compound  symmetry  system  theory  remark  result  experiment
alpha-zinc phosphide  -  at 10 GPa  DFT (r2SCAN)  -  hole mass (harmonic mean over directions) 0.239 m_e  -
trigonal HfCr₃Al₂C₂  #156  -  hybrid DFT (HSE06)  -  energy of formation 0.14 eV/atom  -
BaV4O6  P4/mmm  -  DFT (PBEsol)  -  refractive index at 589 nm 2.325; refractive index at 193 nm 1.882; extinction coefficient at 193 nm 1.118  -
tetragonal Co₄AgPd  #123  -  PET-OMat-S (machine-learned potential)  -  elastic constant C44 87.25 GPa; Poisson's ratio (Hill average) 0.310; longitudinal speed of sound in a polycrystal 4.923 km/s; transverse speed of sound in a polycrystal 2.584 km/s; elastic Debye temperature 367.5 K  -
trigonal LaNiO₆Br  #149  spins up-up-down  DFT (LDA)  doubtful: this method may have relaxed the cell to another structure than the given one  net moment 0.00 μB/atom  -
LaCuO3  R-3c  +1% biaxial strain in the (0001) plane  DFT (PBEsol)  -  volume 11.4 Å³/atom  unstrained LaCuO3 (R-3c): volume 11.54 Å³/atom (diffraction)
cubic NaAg₂AlF₆  #225  -  PET-MAD-S 1.6 (machine-learned potential)  -  volume 12.3 Å³/atom  -
SrPd5Ga2  Immm  +1.2% biaxial strain in the (100) plane  r2SCAN+D3(BJ)  -  density of states within about 0.2 eV of the Fermi level 0.293 states/eV per atom  -
tetragonal Mg₂La₂Sb₂P  #139  -  DFT (PBEsol)  -  energy of formation -0.89 eV/atom  -
orthorhombic HfTi₂N  #65  -  DFT (PBEsol)  -  lowest optical phonon at the zone centre (negative if imaginary) 151.9 cm⁻¹  -
trigonal Pt₂Mg₃  #164  -  DFT (PBEsol)  -  elastic constant C33 176.6 GPa; elastic constant C44 38.31 GPa; Poisson's ratio (Hill average) 0.313; longitudinal speed of sound in a polycrystal 4.170 km/s; transverse speed of sound in a polycrystal 2.176 km/s; elastic Debye temperature 275.3 K  -
tetragonal ZrPd₂Co  #123  -  DFT (PBEsol)  -  magnetocrystalline anisotropy per volume (positive for an easy axis) -0.299 MJ/m³; orbital moment of the most magnetic element 0.051 μB; Poisson's ratio (Hill average) 0.284; longitudinal speed of sound in a polycrystal 5.628 km/s; transverse speed of sound in a polycrystal 3.092 km/s; elastic Debye temperature 419.4 K  -
orthorhombic PbSnMgSe₃  #44  -  SevenNet-0 (machine-learned potential)  without LO-TO splitting  top optical phonon 195 cm-1  -
cubic Cu₆PbWSe₈  #216  -  CAM-B3LYP  -  theoretical smallest direct gap 2.558 eV  -
Y2NiAl4Si2  I4/mmm  -  rMS-RPBEl  -  energy of formation -0.61 eV/atom  -
hexagonal gadolinium trihydride (GdH₃)  #194  +1% biaxial strain in the (0001) plane  DFT (r2SCAN)  -  net moment 1.75 μB/atom  -